DFT results

NbMoO5 (Amm2), at 2 GPa; DFT-PBE; unit-cell edge length a: 3.811 Å; b-axis length: 3.838 Å; c-axis lattice parameter: 13.02 Å; density: 4.688 g/cm³; avg. NN distance rNN: 1.901 Å; min. O–1NN distance: 1.816 Å
fcc cobalt; revPBE; density of states N(E) averaged over approximately EF ± 0.2 eV: 1.163 states/eV per atom; mean Fermi speed: 3.770 10⁵ m/s; spin polarization near EF: -73.59 %; highest spin magnetic moment among all atomic sites: 1.744 μ_B; vs experiment: Co (cubic close-packed (fcc), nanocrystalline, Fm-3m): ordered moment 1.8 μB (film, 21.6 nm, for Co, 300 K, SQUID magnetometry)
tetragonal BTO (P4mm), +2% biaxial strain in the (001) plane; GW (G0W0 from PBE); calculated Eg (direct): 3.347 eV; vs experiment: unstrained BaTiO3 (P4mm): smallest direct gap 3.05 eV (298 K, optical absorption)
niobium oxyphosphate (NbPO5) (Cc), on the lattice of NbSbO5; DFT-r2SCAN; calculated Eg (direct): 3.187 eV
ordered In0.75Al0.25P (P3m1); DFT-HSE06; calculated Eg (direct): 1.827 eV; vs experiment: In0.75Al0.25P (alloy, P63mc): band gap 2.05 eV (nanostructure, 300 K, cathodoluminescence)
hexagonal diamond silicon (P63/mmc); DFT (LDA); V/N: 19.7 Å3/atom; vs experiment: Si (Fd-3m): volume 20.02 Å³/atom (298 K, diffraction)
Ag2HBr (P4/nmm); DFT-PBE; formation enthalpy: -0.01 eV/atom
lithium aluminum disulfide (LiAlS2) (P3m1), +3% biaxial strain in the (0001) plane; WC; min. optical phonon freq. at Γ (imag. as negative): 89.11 cm⁻¹
RuTaO4 (Cmmm); DFT-PBE; V/N: 11.5 Å3/atom
ScYO3 (R-3c), at 2.5 GPa; DFT-PBE; (V − V0)/V0: -2.149 %
titanium orthosilicate (TiSiO4) (F-43m), at 2 GPa; GW (G0W0 from PBE); calculated energy gap: 7.19 eV
Zr4Co2Cd5 (P2/m); DFT-PBE; highest spin magnetic moment among all atomic sites: 0.000 μ_B